Computed values

compound  space group  system  lab value  method  remark  result
Al2Ga3P3Se3  Pm  -  -  DFT-HSE06  -  calculated band gap 1.82 eV
ZrLi2K2Se4  C2/m, no. 12  -  -  DFT-PBEsol  -  enthalpy of formation -1.32 eV per atom
W3V2CN4  P3m1, no. 156  -  -  DFT-r2SCAN  -  electronic density of states near the Fermi level (within about 0.2 eV) 0.397 states/eV per atom
Mn2NiPt9  P-3m1  -  -  PET-OMat-S (machine-learned potential)  -  enthalpy of formation -0.26 eV per atom
Ga5P3Sb2  R3m  +1% biaxial strain in the (11-20) plane  -  DFT-r2SCAN  -  E(ε) − E(0) 1.980 meV per atom; mean biaxial stress (tension positive) 1.422 GPa
Al2Si2O7  C2/m, no. 12  -  -  DFT-r2SCAN  doubtful  directionally averaged hole effective mass (harmonic mean) 1.946 m_e
Sn3TeSe5  R3, no. 146  -1.5% biaxial strain in the (0001) plane  -  rVV10  -  E(ε) − E(0) 3.510 meV per atom; mean biaxial stress (tension positive) -1.379 GPa
Ti8MgCd3  C2/m  -  -  DFT-HSE06  -  enthalpy of formation -0.07 eV per atom
Ta2LiCsO6  Pmm2, no. 25  -  -  DFT-PBEsol  doubtful  directionally averaged hole effective mass (harmonic mean) 2.102 m_e; Voigt–Reuss–Hill shear modulus 69.69 GPa; VRH-averaged elastic modulus E 174.5 GPa; Poisson's ratio νH in the Hill approximation 0.252; polycrystalline longitudinal sound velocity 5.295 km/s; polycrystalline shear wave velocity 3.050 km/s
carobbiite (potassium fluoride)  -  -1.6% biaxial strain in the (111) plane  unstrained KF (Fm-3m): volume = 19.11 Å³/atom (diffraction)  PBEsol+D3(BJ)  -  cell volume per atom 17.6 Å^3/atom
CuCNSe  P63mc  on the lattice of CuCNS  -  DFT-PBEsol  without LO-TO splitting  highest Γ-point phonon frequency 2252 cm-1
famatinite-type Cu3AsSe4  -  -  -  optB88-vdW  -  electronic density of states near the Fermi level (within about 0.2 eV) 0.314 states/eV per atom
Nb2GaC MAX phase  P63/mmc  -  -  MS0  -  electronic density of states near the Fermi level (within about 0.2 eV) 0.418 states/eV per atom
MnCu2SiSe4  I-42m, no. 121  -  -  TASK  -  net magnetic moment μ 0.62 μ_B/atom
Sr2ZrPbO6  Pm  -  -  r2SCANh  -  calculated band gap 2.99 eV
Co2Pt5Ni  I4/mmm, no. 139  -  -  vdW-DF-cx  doubtful: it includes the strain energy of another functional's geometry  energy of mixing ΔE_mix (reference states: Ni3Co and Pt3Co, both in space group Pm-3m) -12.27 meV per atom